Compound  Space group  Case  Functional  Remark  Volume [Å³/atom]  experiment
dhcp aluminum  -  P63/mmc starting geometry  MACE-MPA-0 (machine-learned potential)  -  16  Al (Fm-3m): volume = 16.41 Å³/atom (diffraction)
intermetallic LiZrNbAg  Pmm2, #25  +2% equibiaxial strain in (100)  PBEsol+D3(BJ)-ATM  -  17  -
Ta$_2$WC$_3$ (tantalum tungsten carbide)  C2/m, #12  at 5 gigapascals  r²SCAN  -  11  -
GeSi2  I-4m2  -  GGA-PBEsol  -  21  -
1T-PtSe2  P-3m1  +1.2% uniaxial strain along [1-100]  r²SCAN+D3(BJ)-ATM  doubtful: it relaxed to a cell whose proportions differ from the given one's by over 8%  21  unstrained PtSe2 (P-3m1): volume = 20.18 Å³/atom (diffraction)
LiPbH$_3$ (lithium lead hydride)  Pm$\bar{3}$m, #221  -  PET-MAD-S 1.6 (machine-learned potential)  -  11  -
MoSeTe  P63mc  -1.6% biaxial strain in the (0001) plane  PBE+D3(BJ)  -  21  -
GeSi11  P3m1  -  GGA-PBEsol  -  20  -
intermetallic Au$_3$Fe  C2/m, #12  -  EAM (force field)  -  15  -
HfSi$_3$C$_2$Ge$_2$  Cm, #8  -  MACE-MPA-0 (machine-learned potential)  -  15  -
Hg$_8$SSe$_3$Te$_4$  C2/m, #12  -  PET-MAD-S 1.6 (machine-learned potential)  -  26  -
strontium hafnium sulfide (SrHfS$_3$)  P3m1, #156  -  GGA-PBE  -  24  -
Hg$_4$ZnSeTe$_4$  R3m, #160  -  r²SCAN+D3(BJ)  -  32  -
beta-bismuth monoiodide  -  uniaxially strained by +1% along [100]  DFT-LDA  -  38  unstrained BiI (C2/m): volume = 39.78 Å³/atom (diffraction)
fluorite silica  -  -  GGA-PBE  -  8  SiO2 (P3221): volume = 13.03 Å³/atom (diffraction)
CrCuSeTe  P3m1, #156  uniaxially strained by +0.8% along [0001]  MACE-MPA-0 (machine-learned potential)  -  20  -